Simulation summary

compound; space group; theory; remark; result; observed
MnPt7; Fm-3m, No. 225; r²SCAN; -; "largest atomic moment 4.20 μB; magnetisation 0.00 T; size of the spin polarisation at Fermi level 0.00 %; lead of parallel spins over the best other order -46 meV per magnetic atom"; -
GdTiTaO6 (gadolinium titanium tantalate); P312, No. 149; r²SCAN+U; the magnetic order is undecided; "largest atomic moment 6.88 μB; magnetisation 0.71 T; lead of parallel spins over the best other order 0.0 meV per magnetic atom"; -
SrRu2O6; P-31m, No. 162; r²SCAN; -; "largest atomic moment 1.41 μB; magnetisation 0.00 T; lead of parallel spins over the best other order -207 meV per magnetic atom"; ordered moment = 1.4 μB (for Ru, roughly)
Fe3Zn10; Fmm2; r²SCAN; -; "largest atomic moment 2.83 μB; magnetisation 0.47 T; size of the spin polarisation at Fermi level 49 %; lead of parallel spins over the best other order 7 meV per magnetic atom"; -
CoTiO3; R-3; r²SCAN; -; "largest atomic moment 2.52 μB; magnetisation 0.00 T; lead of parallel spins over the best other order -5 meV per magnetic atom"; ordered moment = 3.08 μB (for Co, at 1.5 K, by neutron diffraction, on a powder)
MgCr4Se8; F-43m; r²SCAN; -; "largest atomic moment 2.82 μB; magnetisation 0.41 T; size of the spin polarisation at Fermi level 65 %; lead of parallel spins over the best other order 52 meV per magnetic atom"; -
Ti3Co4Cu; P4/mmm, No. 123; r²SCAN; the magnetic order is undecided; "largest atomic moment 1.38 μB; magnetisation 0.18 T; size of the spin polarisation at Fermi level 57 %; lead of parallel spins over the best other order -42 meV per magnetic atom"; -
Ba2Mo3O10; C2/m, No. 12; r²SCANh; -; "largest atomic moment 0.24 μB; magnetisation 0.00 T"; -
MnFeAs; P-62m; r²SCAN; -; "largest atomic moment 3.74 μB; magnetisation 0.00 T; size of the spin polarisation at Fermi level 0.00 %; lead of parallel spins over the best other order -5 meV per magnetic atom"; MnFeAs (Cu2Sb type, P4/nmm): ordered moment = 3.6 μB (for Mn, M(II) site, mainly Mn)
Co7Ni6; R-3m, No. 166; r²SCAN; -; "largest atomic moment 2.03 μB; magnetisation 1.41 T; size of the spin polarisation at Fermi level 70 %; lead of parallel spins over the best other order 28 meV per magnetic atom"; -
NiVO4; C2/m; r²SCAN+U; the magnetic order is undecided; "largest atomic moment 1.06 μB; magnetisation 0.17 T; size of the spin polarisation at Fermi level 100 %; lead of parallel spins over the best other order 2 meV per magnetic atom"; -
Li7W5O16; P1, No. 1; r²SCAN+U; -; "largest atomic moment 0.61 μB; magnetisation 0.00 T; lead of parallel spins over the best other order -15 meV per magnetic atom"; -
Sr2Ni(SeO3)3; P-1, No. 2; r²SCAN+U; -; "largest atomic moment 1.70 μB; magnetisation 0.00 T; lead of parallel spins over the best other order -1 meV per magnetic atom"; -
Hf4Fe4Ge7; I4/mmm, No. 139; r²SCAN; -; "largest atomic moment 2.24 μB; magnetisation 0.00 T; size of the spin polarisation at Fermi level 0.00 %; lead of parallel spins over the best other order -53 meV per magnetic atom"; -
Sc8RuAg2; C2/m; r²SCAN; the magnetic order is undecided; "largest atomic moment 0.24 μB; magnetisation 0.00 T; size of the spin polarisation at Fermi level 0.00 %; lead of parallel spins over the best other order -2 meV per magnetic atom"; -
V2AgN; P63/mmc, No. 194; r²SCAN; -; "largest atomic moment 0.64 μB; magnetisation 0.00 T; size of the spin polarisation at Fermi level 0.00 %; lead of parallel spins over the best other order -12 meV per magnetic atom"; -